Simulation summary

- Mn4CrSe8 (R-3m, #166): hybrid DFT (HSE06) maximum atom-resolved spin moment 4.356 μB
- DySI (Pmmn, #59), atomically thin sheet, 2-layer slab: HSE06+D3(BJ) (remark: not the ground state) maximum atom-resolved spin moment 4.929 μB
- C-type Gd2O3: DFT (r2SCAN) maximum atom-resolved spin moment 6.750 μB
- BaFeN3 (C2/m, #12), (010) surface, t_film = 4.4 Å: hybrid DFT (HSE06) maximum atom-resolved spin moment 1.764 μB
- Hf2CoN2 (I4/mmm, #139), (001) surface, t_film = 5.8 Å: DFT (PBEsol) maximum atom-resolved spin moment 0.789 μB
- CrWN2 (R3m, #160), (11-20) surface, t_film = 4.3 Å: HISS (remark: not the ground state) maximum atom-resolved spin moment 3.209 μB
- LiFeSn2O6 (C2/c, #15): DFT (r2SCAN) (remark: not the ground state) maximum atom-resolved spin moment 4.033 μB
- KFeO2 (I-42d): DFT (LDA) maximum atom-resolved spin moment 3.642 μB [lab value: KFeO2 (Pbca): ordered moment = 3.91 μB (for Fe)]
- MgSnCoF6 (P312, #149), (11-20) surface, t_film = 10.6 Å: r²SCAN+rVV10 maximum atom-resolved spin moment 2.681 μB
- inverse Heusler Fe2CoSi (F-43m), Rh substituting for Co, 1 in 8: HSE03 maximum atom-resolved spin moment 3.094 μB
- Ba3Mn2WO9 (P-3m1, #164): LDA+U maximum atom-resolved spin moment 3.923 μB
- BaOsF6 (R-3, #148), (11-20) surface, t_film = 7.5 Å: DFT (PBEsol) maximum atom-resolved spin moment 1.097 μB